{"formula": "hexagonal SnSTe", "sg": "P6₃mc, hexagonal", "xc": "SCAN+rVV10", "volume [Å³/atom]": 27}
{"formula": "tetragonal AgGa₃As₂Se₂", "sg": "P4̄m2, tetragonal", "case": "lattice fixed to that of AgAl₃As₂Se₂", "xc": "r2SCAN", "mean distance to the nearest neighbour [Å]": 2.468, "mean distance from the Ga site to its 4 nearest neighbours [Å]": 2.446}
{"formula": "orthorhombic TiNb₂WP₄", "sg": "Pmm2, orthorhombic", "xc": "PET-OMat-S (machine-learned potential)", "bulk modulus [GPa]": 176}
{"formula": "monoclinic In₃Al₃P₅As", "sg": "Cm, monoclinic", "xc": "r2SCAN", "lowest optical phonon at the zone centre (negative if imaginary) [cm⁻¹]": 59.01}
{"formula": "tetragonal CaGd₂InS", "sg": "P4/mmm, tetragonal", "xc": "r2SCAN", "remark": "not the ground state", "net magnetic moment [μB/atom]": 3.0}
{"formula": "cubic In₄AsN₃", "sg": "Pm3̄m, cubic", "xc": "r2SCAN", "density of states within about 0.4 eV of the Fermi level [states/eV per atom]": 0.298, "highest zone-centre vibration of the computed cell [cm⁻¹]": 335.8}
{"formula": "monoclinic Mg₂Pd₃Sn", "sg": "C2/m, monoclinic", "xc": "PET-MAD-S 1.6 (machine-learned potential)", "volume [Å³/atom]": 16}
{"formula": "monoclinic AlB₄N₃P₂", "sg": "Cm, monoclinic", "xc": "vdW-DF-cx", "density of states within about 0.2 eV of the Fermi level [states/eV per atom]": 0.161}
{"formula": "cubic Sc₄Sb₃Se", "sg": "Pm3̄m, cubic", "xc": "PBEsol", "volume [Å³/atom]": 23}
{"formula": "tetragonal Fr₂NbSeBr₅", "sg": "I4mm, tetragonal", "xc": "revM06", "computed band gap [eV]": 4.1}
{"formula": "beta-zirconium monosilicide", "case": "uniaxially strained by +2.4% along [010], zero transverse strain", "xc": "r2SCAN+SOC", "density of states within about 0.2 eV of the Fermi level [states/eV per atom]": 0.276, "mean Fermi velocity [10⁵ m/s]": 5.182, "energy relative to the unstrained cell [meV/atom]": 10.00, "uniaxial stress, positive in tension [GPa]": 7.315}
{"formula": "Ca2La4CoNi3", "sg": "Cm", "case": "+2% biaxial strain in the (001) plane", "xc": "HSE12s", "computed band gap [eV]": 0.0}
{"formula": "Sn3P4", "sg": "P-43m", "xc": "mTASK", "hole mass (harmonic mean over directions) [m_e]": 0.397}
{"formula": "tetragonal WRh₄", "sg": "I4/mmm, tetragonal", "xc": "MS-B86bl", "formation energy [eV/atom]": -0.1}
{"formula": "rhombohedral Bi₂As₂STe₅", "sg": "R3m, rhombohedral", "xc": "BEEF-vdW", "computed smallest direct gap [eV]": 0.509}
{"formula": "tetragonal CZTS", "sg": "I4̄, tetragonal", "xc": "PET-OMat-S+D3(BJ) (machine-learned potential)", "volume [Å³/atom]": 20, "expt.": "volume 20.02 Å³/atom (293 K, diffraction)"}
{"formula": "CdAlPSe", "sg": "R3m", "xc": "PET-OMAD-S (machine-learned potential)", "bulk modulus [GPa]": 66}
{"formula": "monoclinic Al₂CrN₃", "sg": "C2/m, monoclinic", "xc": "PBEsol", "net magnetic moment [μB/atom]": 0.0}
{"formula": "ZrAg2In", "sg": "P4mm", "xc": "HSE06", "lowest optical phonon at the zone centre (negative if imaginary) [cm⁻¹]": 85.01}
{"formula": "tetragonal KNa₄CuO₂Se", "sg": "P4/mmm, tetragonal", "case": "ε_[001] = -1.5%, uniaxial", "xc": "r2SCAN+rVV10", "energy relative to the unstrained cell [meV/atom]": 1.403, "uniaxial stress, positive in tension [GPa]": -1.507}
{"formula": "orthorhombic Si₇C", "sg": "Pmm2, orthorhombic", "case": "ε_[100] = -1.6%, uniaxial", "xc": "HSE06", "computed band gap [eV]": 0.0}
{"formula": "trigonal Zr₄CN₃", "sg": "P3̄m1, trigonal", "xc": "PET-OMat-S (machine-learned potential)", "shear modulus (Hill average) [GPa]": 140.2, "Young's modulus (Hill average) [GPa]": 348.8, "elastic constant C11 [GPa]": 431.8, "elastic constant C12 [GPa]": 134.5, "elastic constant C13 [GPa]": 105.1, "elastic constant C33 [GPa]": 490.9}
{"formula": "tetragonal YBiV₂O₈", "sg": "I4̄m2, tetragonal", "xc": "r2SCAN", "shear modulus (Hill average) [GPa]": 44.90, "Young's modulus (Hill average) [GPa]": 121.0, "highest zone-centre vibration of the computed cell [cm⁻¹]": 893.9, "energy of mixing from BiVO4 and YVO4 in the I41/amd structure [meV/atom]": 4.89, "Poisson's ratio (Hill average)": 0.348, "longitudinal speed of sound in a polycrystal [km/s]": 6.045}
{"formula": "rhombohedral Sc₂MgO₄", "sg": "R3m, rhombohedral", "xc": "SCAN+rVV10", "volume [Å³/atom]": 12}